| crystal | space group | theory | remark | formation energy from the elements [eV atom⁻¹] | experimental value |
|---|---|---|---|---|---|
| ZnCr2O4 | I41/amd | PBEsol | - | -1.93 | ZnCr2O4 (Fd-3m): formation enthalpy -1550 kJ/mol (298 K, thermochemical tables) |
| ordered Hf0.25Zr0.75O2 | Cm | MACE-MPA-0+D3(BJ) (machine-learned potential) | - | -3.54 | - |
| Zr2Ge2SeS | P4mm | PBEsol | doubtful: it includes the strain energy of another functional's geometry | -1.21 | - |
| hexagonal InGaO3 | P63/mmc | r2SCAN | - | -1.97 | - |
| ordered MnS0.5Te0.5 | R-3m | PET-OMat-S (machine-learned potential) | not the ground state | -0.27 | - |
| AuAg2Sn | Pmm2 | PBE | doubtful: it includes the strain energy of another functional's geometry | 0.07 | - |
| Pb2Hg3Zn3S8 | P3m1 | WC | doubtful: it includes the strain energy of another functional's geometry | -0.37 | - |
| Pb2ZnSeTe2 | P3m1 | PBE | doubtful: it includes the strain energy of another functional's geometry | -0.35 | - |
| Na6CSe | P-6m2 | LDA | doubtful: it includes the strain energy of another functional's geometry | 0.13 | - |
| In3PAs2 | Pmm2 | r2SCAN+D3(BJ) | doubtful: it includes the strain energy of another functional's geometry | -0.36 | - |
| CsCl-type TiAl | - | SevenNet-l3i5 (machine-learned potential) | - | -0.33 | TiAl (P4/mmm): formation enthalpy -70.2 kJ/mol |
| Na2MoSe4 | P-62m | PBE | - | -0.55 | - |